compound & symmetry & case & functional & remark & result & observed \\
\hline
Pb2HfNbO6 & P4/mmm & +2.25% biaxial strain in the (100) plane & CHGNet 0.3.0 (machine-learned potential) & - & atomic volume 14.5 Å³ per atom & - \\
CdPbS$_2$ & P3m1 & - & PBE & - & ΔE$_f$ -0.53 eV per atom & - \\
AlWN$_2$ & P3m1 & +2.4% biaxial strain in the (0001) plane, other dimensions held & PW91 & - & average DOS within approximately ±0.2 eV of the Fermi level 0.715 states/eV per atom; average electron speed at the Fermi level 2.295 10⁵ m/s & - \\
W$_4$NbTaTi$_2$ & P2/m & +1.5% uniaxial strain along [100] & PBEsol & - & computed band-gap energy 0.00 eV & - \\
TaBiSr$_2$O$_6$ & Amm2 & - & MACE-MPA-0 (machine-learned potential) & - & VRH shear modulus G 10.87 GPa; isotropic Young's modulus in the Voigt–Reuss–Hill (VRH) scheme 29.96 GPa; polycrystalline Poisson's ratio ν (Hill average) 0.378; v$_L$ (polycrystal) 3.504 km s⁻¹; transverse sound velocity v$_t$ of the polycrystalline aggregate 1.552 km s⁻¹; Debye temperature Θ$_D$ from the average sound velocity 180.0 K & - \\
NbFeBa$_2$O$_6$ & P4/mmm & -3% biaxial strain in the (001) plane & PBE & not the ground state & atomic volume 13.4 Å³ per atom & - \\
SnZr$_2$HfO$_8$ & Pmm2 & - & PET-OMat-S (machine-learned potential) & - & atomic volume 11.6 Å³ per atom & - \\
Ag8S & Immm & started as Imm2 & PBEsol & - & ΔE$_f$ 0.19 eV per atom & - \\
Cu$_5$Ni & C2/m & -1% biaxial strain in the (001) plane & PET-OMAD-S (machine-learned potential) & - & atomic volume 11.0 Å³ per atom & - \\
AuSbSe2 & P3m1 & - & PBE & - & ΔE$_f$ 0.02 eV per atom & - \\
GaAl$_3$O$_6$ & R3 & +2% biaxial strain in the (0001) plane & PBE+D3(BJ) & - & computed E$_g$^dir 4.319 eV & GaAl3O6 (alloy, R-3c): band gap = 7.88 eV (film, XPS energy-loss onset) \\
CrB & Cmcm & +2% uniaxial strain along [010], other dimensions held & PET-OMat-S (machine-learned potential) & - & frequency of the lowest Γ-point optical mode (negative values denote imaginary frequencies) 273.3 cm⁻¹ & - \\